Simulation summary

- Lu2Si3O9 (space group P63/mcm): DFT-LDA density 5.460 g/cm³, mean distance to the nearest neighbour 1.709 Å, lattice constant a 6.326 Å, lattice constant c 10.15 Å, mean distance from the Lu site to its 6 nearest neighbours 2.241 Å
- ordered W$_2$Si$_{0.5}$Ge$_{2.5}$ (space group Imm2): r2SCAN meta-GGA density 9.159 g/cm³, mean distance to the nearest neighbour 2.520 Å, lattice constant a 2.650 Å, lattice constant b 4.539 Å, lattice constant c 33.96 Å, mean distance from the W site to its 4 nearest neighbours 2.565 Å
- ordered Ga$_{0.5}$Sc$_{0.5}$N (space group Cm): GGA-PBE density 4.531 g/cm³, mean distance to the nearest neighbour 2.005 Å, lattice constant a 11.85 Å, lattice constant b 3.388 Å, lattice constant c 5.987 Å, β of the conventional cell 119.5 °
- InGa$_2$As$_3$ (indium gallium arsenide) (space group P3m1): GGA-PBEsol density 5.400 g/cm³, mean distance to the nearest neighbour 2.495 Å, lattice constant a 4.090 Å, lattice constant c 20.34 Å, mean distance from the As site to its 4 nearest neighbours 2.519 Å
- HfWN2 (space group P-3m1): GGA-PBE density 14.70 g/cm³, mean distance to the nearest neighbour 2.227 Å, lattice constant a 2.939 Å, lattice constant c 5.893 Å, mean distance from the W site to its 6 nearest neighbours 2.205 Å
- Ni-Zn-Pb compound Ni$_3$Zn$_3$Pb$_2$ (space group Pmm2): GGA-PBE density 9.476 g/cm³, mean distance to the nearest neighbour 2.572 Å, lattice constant a 4.152 Å, lattice constant b 5.374 Å, lattice constant c 6.179 Å, mean distance from the Pb site to its 12 nearest neighbours 3.136 Å
- Au-Co-Sn compound AuCo$_2$Sn (space group P$\bar{6}$m2), ferromagnetic (10$\bar{1}$0) sheets with alternating magnetization: GGA-PBEsol density 11.18 g/cm³, mean distance to the nearest neighbour 2.456 Å
- body-centered cubic Mg: GGA-PBE density 1.768 g/cm³, mean distance to the nearest neighbour 3.095 Å, lattice constant a 3.574 Å, shortest distance from Mg to another atom 3.095 Å [experimental value: Mg (phase not stated): density 1.74 g/cm³ (hexagonal)]
- Se (space group Pmc2$_1$), under 4.5 GPa: GGA-PBE density 6.102 g/cm³, mean distance to the nearest neighbour 2.628 Å, shortest distance from Se to another atom 2.628 Å [experimental value: Se (phase not stated) at ambient pressure: density 4.81 g/cm³ (printed as specific gravity)]
- SrNbO$_3$ (strontium niobium oxide) (space group Pm$\bar{3}$m): DFT-LDA density 5.979 g/cm³, mean distance to the nearest neighbour 2.160 Å, lattice constant a 3.989 Å, mean distance from the Nb site to its 6 nearest neighbours 1.994 Å [experimental value: a = 4.023 Å (cubic perovskite)]
- Na2Zn (space group I4/mcm): GGA-PBE density 2.248 g/cm³, mean distance to the nearest neighbour 3.050 Å, lattice constant a 7.743 Å, lattice constant c 5.486 Å, mean distance from the Zn site to its 10 nearest neighbours 3.111 Å
- PbTiO$_3$ (lead titanium oxide) (space group Amm2): GGA-PBEsol density 8.152 g/cm³, mean distance to the nearest neighbour 1.988 Å, lattice constant a 3.892 Å, lattice constant b 5.586 Å, lattice constant c 5.680 Å, shortest distance from Pb to another atom 2.442 Å [experimental value: PbTiO3 (P4mm): density 7.9 g/cm³ (single crystal)]
- Li$_3$BiS$_3$ (lithium bismuth sulfide) (space group R3c): GGA-PBEsol density 4.054 g/cm³, mean distance to the nearest neighbour 2.412 Å, lattice constant a 10.75 Å, lattice constant c 8.008 Å, mean distance from the S site to its 5 nearest neighbours 2.481 Å
- WGe$_2$SiO$_8$ (space group P3m1): GGA-PBEsol density 3.051 g/cm³, mean distance to the nearest neighbour 1.702 Å, lattice constant a 5.734 Å, lattice constant c 9.273 Å, mean distance from the W site to its 4 nearest neighbours 1.860 Å
- ordered In$_{0.5}$Al$_{0.5}$N (space group Cm): GGA-PBEsol density 5.519 g/cm³, mean distance to the nearest neighbour 1.953 Å, lattice constant a 12.30 Å, lattice constant b 3.295 Å, lattice constant c 7.823 Å, β of the conventional cell 104.8 °
- CaCu3Ti4O12 (space group Im-3), -0.75% biaxial strain in the (001) plane: GGA-PBE density 4.963 g/cm³, mean distance to the nearest neighbour 2.001 Å, shortest distance from Ca to its first shell of neighbours 2.597 Å, longest distance from Ca to its first shell of neighbours 2.620 Å, strain normal to the (001) plane 0.491 %
- cubic CaZrO$_3$ (space group Pm$\bar{3}$m): r2SCAN meta-GGA density 4.283 g/cm³, mean distance to the nearest neighbour 2.226 Å, lattice constant a 4.112 Å, mean distance from the Zr site to its 6 nearest neighbours 2.056 Å [experimental value: a = 4.02 Å (diffraction); CaZrO3 (perovskite type, Pnma): density 4.621 g/cm³ (X-ray cell volume)]
- VMoAs$_2$ (vanadium molybdenum arsenide) (space group P3m1): r2SCAN meta-GGA density 7.880 g/cm³, mean distance to the nearest neighbour 2.508 Å, lattice constant a 3.309 Å, lattice constant c 13.19 Å, mean distance from the As site to its 6 nearest neighbours 2.524 Å
- HgS (mercury sulfide) (space group P6$_3$mc): GGA-PBE density 7.181 g/cm³, mean distance to the nearest neighbour 2.594 Å, lattice constant a 4.238 Å, lattice constant c 20.76 Å, mean distance from the Hg site to its 4 nearest neighbours 2.595 Å [experimental value: HgS (phase not stated): density 7.73 g/cm³]
- TlInAs2 (space group P4/mmm): GGA-PBEsol density 8.036 g/cm³, mean distance to the nearest neighbour 2.862 Å, lattice constant a 3.780 Å, lattice constant c 6.784 Å, mean distance from the As site to its 14 nearest neighbours 3.385 Å
- 15R-ZnS: GGA-PBEsol density 4.217 g/cm³, mean distance to the nearest neighbour 2.318 Å, lattice constant a 3.783 Å, lattice constant c 46.43 Å, shortest distance from Zn to another atom 2.317 Å [experimental value: a = 3.822, c = 46.79 Å (15R, hexagonal axes); ZnS (wurtzite, P63mc): density 4.075 g/cm³]
- WN (tungsten nitride) (space group P6$_3$/mmc): GGA-PBEsol density 16.48 g/cm³, mean distance to the nearest neighbour 2.176 Å, lattice constant a 2.829 Å, lattice constant c 5.753 Å, shortest distance from W to another atom 2.176 Å [experimental value: WN (hexagonal, P-6m2): density 15940 kg/m³, or 15.94 g/cm³]
- LaSc$_2$N$_3$ (lanthanum scandium nitride) (space group P$\bar{3}$m1): GGA-PBEsol density 5.675 g/cm³, mean distance to the nearest neighbour 2.330 Å, lattice constant a 3.321 Å, lattice constant c 8.299 Å, mean distance from the La site to its 6 nearest neighbours 2.521 Å
- LaScF$_6$ (lanthanum scandium fluoride) (space group P2/m): GGA-PBE density 4.061 g/cm³, mean distance to the nearest neighbour 2.215 Å, lattice constant a 4.437 Å, lattice constant b 4.012 Å, lattice constant c 6.845 Å, β of the conventional cell 91.46 °